## V4Mo5 [I4/mmm, tetragonal]
PET-OMat-S (machine-learned potential) results
volume: 14.7 Å³/atom

## Ta2TiFe3As3 [Amm2]
DFT (PBEsol) results
volume: 13.4 Å³/atom

## caesium hydride [P6_3/mmc, hexagonal]
PET-OMAD-S+D3(BJ) (machine-learned potential) results
volume: 27.1 Å³/atom
lab value: CsH (Fm-3m): volume = 32.40 Å³/atom (diffraction)

## ScTiO [P4/nmm]
SevenNet-l3i5 (machine-learned potential) results
remark: doubtful: it relaxed to a cell whose proportions differ from the given one's by over 8%
volume: 13.5 Å³/atom

## NbPd2 [I4/mmm]
DFT (PBEsol) results
volume: 15.6 Å³/atom

## Ag3AuC4N4S4 [P1, triclinic]
r2SCAN meta-GGA results
volume: 18.4 Å³/atom

## Zr2TiSn2Se10 [C2/m, monoclinic]
HSE06+D3 results
volume: 25.7 Å³/atom

## LaPtAl [Pnma, orthorhombic]
DFT (PBEsol) results
volume: 21.1 Å³/atom

## ordered ScSe0.8S0.2 [Immm, orthorhombic]
PET-MAD-S 1.6 (machine-learned potential) results
volume: 19.8 Å³/atom

## Ir3Co4 [I4/mmm, tetragonal]
PET-OMat-S (machine-learned potential) results
volume: 12.6 Å³/atom

## Pd8SbSe2 [C2/m, monoclinic]
DFT (PBEsol) results
volume: 15.7 Å³/atom

## BaMn2Bi2 [P2_1/m, monoclinic]
DFT (PBEsol) results
remark: not the ground state
volume: 26.7 Å³/atom

## IrAg2Zn8 [Immm, orthorhombic]
r2SCAN meta-GGA results
volume: 14.9 Å³/atom

## rocksalt stannous selenide [Fm-3m, cubic]
mBEEF results
volume: 27.0 Å³/atom
lab value: volume = 27.27 Å³/atom (diffraction)

## CoPd2Al3 [P4/mmm, tetragonal]
PET-OMat-S (machine-learned potential) results
volume: 13.6 Å³/atom

## NdIrInAl3Ga [Fmmm, orthorhombic]
SevenNet-l3i5 (machine-learned potential) results
remark: not the ground state
volume: 19.9 Å³/atom